First-principles data

Crystal  Space group  System  Functional  Mean atomic volume [Å3/atom]  experiment
Na2TlFe3O6  P1  -  r²SCAN  15.9  -
Cs5AuSn4  P4/n  -  r²SCAN  51.7  -
Y2O2S  Amm2  -  r²SCAN  17.7  -
Gd2CCl2  P3m1  -  r2SCAN+rVV10  22.2  Gd2CCl2 (P-3m1): volume = 23.20 Å³/atom (diffraction)
As2Te3  Pmn21  -  rev-vdW-DF2  33.7  As2Te3 (C2/m): volume = 28.47 Å³/atom (diffraction)
KVCl3  P63/mmc  -  r2SCAN+rVV10  23.9  -
bcc Nb  -  -  PBE  18.1  volume = 17.98 Å³/atom (diffraction)
Hg9Te  P21  -  r²SCAN  29.8  -
Hg7O6Cl2  P-1  -  r2SCAN+D4  18.8  -
Ba2Pt4CuSn  I-42m  -  r²SCAN  22.9  -
Hf2NbV6  I41/amd  -  PBE  15.9  -
V5Pd  P-3m1  no spin  PBE  13.7  -
quadruple perovskite LaCu3V4O12  -  -  r²SCAN  9.9  -
La2Cu2O5  C2/c  -  r²SCAN  13.3  La2Cu2O5 (Pbam): volume = 12.53 Å³/atom (diffraction)
PbTiO3  Fd-3m  -  PBE  13.8  PbTiO3 (P4mm): volume = 12.63 Å³/atom (diffraction)
LiAuF4  C2/m  -  r²SCAN  12.8  LiAuF4 (C2/c): volume = 12.22 Å³/atom (diffraction)
MgNi11H6  P31m  -  PBE  8.2  -
La2GeI2  P-3m1  -  PBE  41.4  volume = 37.29 Å³/atom (diffraction)
CaCe2PbN  P4/mmm  -  r²SCAN  24.8  -
Sc3C2Cl  P63/mmc  -  r2SCAN+rVV10  14.8  -
double perovskite Gd2MgIrO6  -  -  r²SCAN  11.7  -
KFeCl4  Ama2  -  PBE  33.8  KFeCl4 (P21): volume = 29.37 Å³/atom (293 K, diffraction)
Gd3CrO5Te  P4mm  -  r2SCAN+U  16.2  -
KCr2F6  Cmcm  -  r²SCAN  13.6  -